BaH(BH4) (P63mc)
functional: hybrid DFT (HSE06)
computed energy gap: 4.00 eV

NOF (Pnma)
functional: r²SCAN+D4
mass density: 1.91 g cm⁻³
formation energy ΔEcp relative to the most competing phases: -14 meV atom⁻¹
measured: NOF (solid): density = 1.719 g/cm³

AgAlI4 (I-4)
functional: r²SCAN+rVV10
ΔEf: -0.61 eV per atom

La2In2Br (P63/mmc)
functional: r²SCAN+rVV10
volume per atom: 30.5 Å^3/atom

LiCo2Se4 (P-3m1)
functional: PBEsol with the coupling to phonons
γ: 6.51 mJ/(mol K²)

Rb2TeI2Cl4 (I4/m)
functional: r²SCAN, of the electrons alone, at long wavelengths
birefringence δ: 0.292
refractive index n: 1.949

LiMg4In (Cmmm)
functional: DFT (r2SCAN)
ΔEf: -0.12 eV per atom

Ti2CF2 (P-3m1)
functional: r²SCAN+rVV10
ΔEf: -2.44 eV per atom

Ca2BCF3 (P4/mbm)
functional: r²SCAN+rVV10
mass density: 3.10 g cm⁻³
formation energy ΔEcp relative to the most competing phases: 9 meV atom⁻¹
cohesive energy per atom: 5.92 eV per atom

Cs3Pt3Ge2 (Cmcm)
functional: a learned potential, on a structure that the potential relaxed and DFT didn't
MLIP-relaxed volume (no DFT relaxation): 29.63 Å^3/atom
formation energy from a machine-learning potential on its own relaxed structure without DFT relaxation: -0.230 eV per atom
MLIP energy above competing phases (MLIP-relaxed structure, no DFT relaxation): 45 meV atom⁻¹

CaHF (calcium hydride fluoride) (Pnma)
functional: r²SCAN+rVV10
mass density: 2.68 g cm⁻³
cohesive energy per atom: 4.27 eV per atom

Li4Cd3ZnP4 (I-42m)
functional: hybrid DFT (HSE06)
computed energy gap: 1.63 eV

Ni3Al2Si4 (P-3m1)
functional: r²SCAN, for the best-conducting or the mean polarisation
remark: above a zero of ε1 at 1.74 eV that is too damped to count
first plasmon energy Ep (best-conducting or mean polarisation): 19.45 eV

MgBr2 (magnesium bromide) (R-3m)
functional: r²SCAN+rVV10
net magnetic moment μ: 0.00 Bohr magnetons per atom

AgHg2AsBr2 (Pna21)
functional: DFT (r2SCAN)
DOS effective mass of electrons mde: 0.19 m_0
minimum directional electron effective mass: 0.17 m_0
electron effective mass in the heaviest direction: 0.25 m_0
energy separation to the next conduction band at the CBM: 1.51 eV
density of states effective mass of holes mdh: 3.50 m_0
hole effective mass in the lightest direction: 1.90 m_0

InBO3 (Pnnm)
functional: G0W0 with spin-orbit coupling
computed energy gap: 5.47 eV
measured: InBO3 (R-3c): band gap = 5.4 eV (powder)